Compound; Space group; Case; Theory; Remark; Volume [Å³ per atom]; experimental value
dolomite CaMgC2O6; R-3; -; GGA-PBEsol; -; 10.6; volume 10.67 Å³/atom (297 K, diffraction)
InAlN2; P3m1; -; PET-MAD-S 1.6 (machine-learned potential); -; 12.9; -
InAl2GaBAs5; Cm; -; HSE; -; 21.8; -
SrBi2ZrO6; R3; at 2 GPa; AM05; -; 15.4; -
Nb2RuAg; P4/mmm; -; DFT-LDA; -; 15.8; -
V3Cu2; I4/mmm; -; r2SCAN+SOC; -; 12.5; -
In5AlAs6; P-4m2; -; r²SCAN; -; 27.5; -
CsKBiF6; P3m1; -; r²SCAN; -; 18.3; -
ScPtSn; F-43m; -; r²SCAN; -; 21.7; ScPtSn (P-62c): volume 19.13 Å³/atom (diffraction)
BaIrAs2; R-3m; -; SevenNet-0 (machine-learned potential); doubtful: it relaxed to a cell whose proportions differ from the given one's by over 8%; 23.4; -
ReIr5; Cmmm; +1.5% biaxial strain in the (001) plane; HSE; -; 14.3; -
Al3PAsSb; Cm; -; GGA-PBEsol; -; 24.0; -
Pd3CuAg2; P-3m1; -; GGA-PBEsol; -; 14.8; -
MgS (magnesium sulphide); P4_2/mnm; -2% (110) biaxial strain; GGA-PBEsol; -; 23.1; unstrained MgS (Fm-3m): volume 17.61 Å³/atom (diffraction)
SrIrZn; P-6m2; -; vdW-DF; -; 24.4; -
PbO (lead monoxide); Pnma; -; r2SCAN+rVV10; -; 18.8; PbO (P4/nmm): volume 19.64 Å³/atom (2 K, diffraction)